Simulation summary

## rhombohedral Be₂HgZn₂Se₅ [R3m]
PBEsol results
atomic volume: 21 Å^3/atom

## trigonal NdAlSi₂ [P3̄m1]
HISS results
atomic volume: 20 Å^3/atom

## tetragonal dihafnium silicide [I4/mcm], ε_[100] = -1.5%, uniaxial
PBEsol results
atomic volume: 18 Å^3/atom

## triclinic C₄N₅S₃ [P1̄], ε_[010] = -2%, uniaxial
rVV10 results
atomic volume: 13 Å^3/atom
measured: unstrained C4N5S3 (P-1): volume 14.26 Å³/atom (293 K, diffraction)

## hexagonal LiSr₂AgP₂ [P6̄m2]
SOGGA11 results
atomic volume: 24 Å^3/atom

## RuO2 [C2/m]
PBEsol results
atomic volume: 11 Å^3/atom
measured: RuO2 (P42/mnm): volume 10.46 Å³/atom (diffraction)

## A15 iron
PBEsol results
atomic volume: 11 Å^3/atom
measured: Fe (Im-3m): volume 11.64 Å³/atom (10 K, diffraction)

## β-acetonitrile (C₂H₃N) [Cmc2₁], at 2 gigapascals
r2SCAN+D3(BJ) results
atomic volume: 8 Å^3/atom
measured: C2H3N (Cmc21) at ambient pressure: volume 10.74 Å³/atom (206 K, diffraction)

## quaternary Heusler MnRhCoSn [F-43m]
MACE-MPA-0 (machine-learned potential) results
atomic volume: 15 Å^3/atom

## orthorhombic PbRuO₃ [Pnma], at 4 gigapascals
r2SCAN results
remark: doubtful
atomic volume: 12 Å^3/atom

## tetragonal Ni₄AgSn₂Sb [I4/mmm]
r2SCAN results
atomic volume: 17 Å^3/atom

## triclinic In₂GeS₅ [P1]
PET-MAD-S 1.6 (machine-learned potential) results
atomic volume: 28 Å^3/atom

## monoclinic ordered In₀.₅GaAl₀.₅PN [P2], ε_[010] = +2%, uniaxial
PBEsol results
atomic volume: 16 Å^3/atom

## tetragonal Sn₃Te [P4/mmm]
r2SCAN results
atomic volume: 30 Å^3/atom

## trigonal RhPt₆Ag₃ [P3m1]
PBEsol results
atomic volume: 15 Å^3/atom

## orthorhombic YNiAl₃ [Pnma], ε_[010] = -0.75%, uniaxial
PBEsol results
atomic volume: 17 Å^3/atom

## monoclinic ordered Mg₁.₅Zn₀.₂₅Cd₀.₂₅IrSi [Cm]
SevenNet-l3i5 (machine-learned potential) results
atomic volume: 17 Å^3/atom

## Zr4GaB [P4/mcc]
r2SCAN results
atomic volume: 18 Å^3/atom

## orthorhombic SiH₂ClI [Pna2₁]
rVV10 results
atomic volume: 23 Å^3/atom

## cubic ordered V₆GaSi₀.₅Ge₀.₅ [Fm3̄]
vdW-DF2 results
atomic volume: 14 Å^3/atom

## cubic NaSrHfNbO₆ [F4̄3m]
LAK results
atomic volume: 14 Å^3/atom

## triclinic C₄H₈N₁₀O₈ [P1̄]
rVV10 results
atomic volume: 10 Å^3/atom
measured: volume 9.79 Å³/atom (296 K, diffraction)

## tetragonal Rb₃NbO₄ [I4̄2m]
vdW-DF-C09 results
atomic volume: 24 Å^3/atom

## Pd5Co2Sn [I4/mmm]
MACE-MPA-0 (machine-learned potential) results
atomic volume: 15 Å^3/atom

## ZnGaNO [Pca21], +1.5% uniaxial strain along [100]
r2SCAN results
atomic volume: 12 Å^3/atom

## cubic In₂Ge₂S₇ [Fd3̄m]
SOGGA results
atomic volume: 20 Å^3/atom

## CaCu2Al [P63/mmc]
PBEsol results
atomic volume: 19 Å^3/atom

## rhombohedral InYPo₂ [R3̄m]
r2SCAN results
atomic volume: 36 Å^3/atom

## tetragonal TaMo₈ [I4/mmm], at 1.5 gigapascals
r2SCAN results
atomic volume: 16 Å^3/atom

## orthorhombic Zr₂CoRh [Cmmm]
r2SCAN results
atomic volume: 17 Å^3/atom

## CsBrCl2 [P63/mmc], +2% biaxial strain in the (0001) plane
r2SCAN results
atomic volume: 52 Å^3/atom

## rhombohedral In₂SbSe [R3̄m]
PBEsol results
atomic volume: 26 Å^3/atom